First-principles data

| Crystal | Symmetry | System | Functional | Remark | Result | experiment |
|---|---|---|---|---|---|---|
| MgMnTe2 | No. 8 | - | WC | - | largest on-site spin moment 4.028 μ_B | - |
| pyrochlore Y2Mn2O7 | - | - | HSE03 | - | largest on-site spin moment 2.682 μ_B | - |
| MgZnMnO4 | Imma | - | r2SCAN | - | largest on-site spin moment 2.930 μ_B | - |
| Li2IrO3 | C2/m | +2% uniaxial strain along [001] | vdW-DF-cx | - | largest on-site spin moment 0.548 μ_B; E_strain 0.762 meV/atom; longitudinal stress in uniaxial tension (+) or compression (−) 0.986 GPa | Li2IrO3 (Fddd): ordered moment 0.47 μB (for Ir, for a moment that rotates on an ellipse, at 5.6 K, by neutron diffraction, on a powder) |
| Ag2V2O3Se3 | R3 | at 4 GPa | PBE | doubtful | largest on-site spin moment 0.871 μ_B | - |
| CdMn2O3 | No. 12 | spins antiparallel between neighbouring (010) planes | rSCAN | - | largest on-site spin moment 4.525 μ_B | - |
| nickel niobate | No. 2 | - | r2SCAN | - | largest on-site spin moment 1.615 μ_B | - |
| lanthanum manganite | No. 167 | FM spin arrangement | PBE | - | largest on-site spin moment 3.414 μ_B | LaMnO3 (Pnma): ordered moment 3.87 μB (for Mn) |
| BaFe2SnO6 | No. 146 | - | PBE | - | largest on-site spin moment 3.920 μ_B | - |
| KNiTiO4 | No. 62 | - | r2SCAN | - | largest on-site spin moment 0.880 μ_B | - |
| Na6MnTe4 | No. 186 | spins antiparallel between neighbouring (0001) planes | PBEsol | - | largest on-site spin moment 4.085 μ_B; ΔE vs. FM start -5.50 meV per Mn atom | - |
| 1T-Li2MnO2 | - | ε_[0001] = +1.5%, uniaxial | HSE03 | - | largest on-site spin moment 4.538 μ_B | - |
| LaCr7O12 | No. 12 | - | r2SCAN | - | largest on-site spin moment 3.110 μ_B | - |
| LiMnSb2 | No. 129 | - | AM05 | - | largest on-site spin moment 3.358 μ_B | - |
| BaMnSb2 | No. 139 | - | HSE06 | - | largest on-site spin moment 4.338 μ_B | ordered moment 3.95 μB (for Mn, at 4 K, by neutron diffraction, on a single crystal) |
| Sr2MnO4 | No. 139 | - | vdW-DF | - | largest on-site spin moment 2.619 μ_B | ordered moment 2.42 μB (K2NiF4 type, for Mn, along c, neutron diffraction) |